Calculated properties

When Rb2BaIrO4 in P-4m2 is calculated with optPBE-vdW, the largest atomic spin magnetic moment is 1.580 μB.

When rhombohedral Mn4Be3S6Se in R3m is calculated with DFT-r2SCAN, the largest atomic spin magnetic moment is 4.443 μB.

We ran r²SCAN+rVV10 on rhombohedral BaCoF6 in R-3m and found that its largest atomic spin magnetic moment is 3.474 μB.

We ran PBEsol+SOC on rhombohedral FeCuSbAsO6 in R3 and found that its largest atomic spin magnetic moment is 1.807 μB and its largest orbital moment magnitude on any atom is 0.083 μB.

We ran vdW-DF-cx on C6H6Cl6FeO9Ru2 in P-1 (at 1.5 GPa) and found that its largest atomic spin magnetic moment is 3.511 μB.

When triclinic C10H24Cu2N4O8 in P-1 (at 2 GPa) is calculated with PBEsol+U+SOC (remark: not the ground state), the largest atomic spin magnetic moment is 0.667 μB and the largest orbital moment magnitude on any atom is 0.075 μB.

When SrCr2O5 in P21/m is calculated with WC, the largest atomic spin magnetic moment is 1.798 μB.

When orthorhombic CrB2 (chromium diboride) in Cmmm (spins parallel) is calculated with PBEsol+SOC, the largest atomic spin magnetic moment is 0.729 μB and the largest orbital moment magnitude on any atom is 0.014 μB. As measured, CrB2 (hexagonal C32 (AlB2-type), P6/mmm) has an ordered moment of 0.5 μB (single crystal, for Cr, neutron scattering).

When hexagonal KPuCO5 in P63/mmc is calculated with LDA+U, the largest atomic spin magnetic moment is 2.355 μB.

We ran DFT-HSE06 on wolframite-type iron tungstate and found that its largest atomic spin magnetic moment is 3.671 μB. In experiments on it, the ordered moment is 4.75 μB (for Fe, at 30 K, by neutron diffraction, on a powder).

We ran optB86b-vdW on MgNiSn2O6 in R3 and found that its largest atomic spin magnetic moment is 1.562 μB.

We ran SCAN+rVV10 on tetragonal ScAgCu2F8 in I-4 (+2.4% biaxial strain in the (001) plane) and found that its largest atomic spin magnetic moment is 0.799 μB.